First-principles data

[GFN1-xTB (tight binding)] zinc-blende InP (space group F-43m, cubic), +3.6% shear strain between [001] and [110] (remark: without LO-TO splitting): ω_max(Γ) = 336 cm⁻¹; vs expt.: InP (F-43m): highest zone-centre phonon 304 cm⁻¹ (at room temperature, by Raman scattering, on a single crystal)
[DFT (PBEsol)] ordered Zr0.5Hf0.5GeSb (space group P4mm, tetragonal) (remark: without LO-TO splitting): ω_max(Γ) = 219 cm⁻¹
[PET-OMAD-S (machine-learned potential)] NaCl-type GaTe (remark: without LO-TO splitting): ω_max(Γ) = 81 cm⁻¹; vs expt.: GaTe (monoclinic, C2/m): highest zone-centre phonon 283.8 cm⁻¹ (angle-resolved polarized Raman)
[DFT (PBEsol)] ZnAl2SnAs4 (space group I-42m) (remark: without LO-TO splitting): ω_max(Γ) = 355 cm⁻¹
[DFT-LDA] ordered LiBa0.5Ca0.5P (space group P-3m1, trigonal) (remark: without LO-TO splitting): ω_max(Γ) = 427 cm⁻¹
[DFT (PBEsol)] cadmium indium selenide (CdIn2Se4) (space group I-42m, tetragonal) (remark: without LO-TO splitting): ω_max(Γ) = 211 cm⁻¹
[HSE06+D3] tin chloride (SnCl3) (space group C2/m, monoclinic), at 2 GPa (remark: doubtful: the cells may differ in a second way, such as a distortion that only some of them made, so their differences needn't come from the stated change; without LO-TO splitting): ω_max(Γ) = 391 cm⁻¹
[HSE06 hybrid DFT] Ge1 Sb1 V1 (space group I4mm, tetragonal) (remark: without LO-TO splitting): ω_max(Γ) = 253 cm⁻¹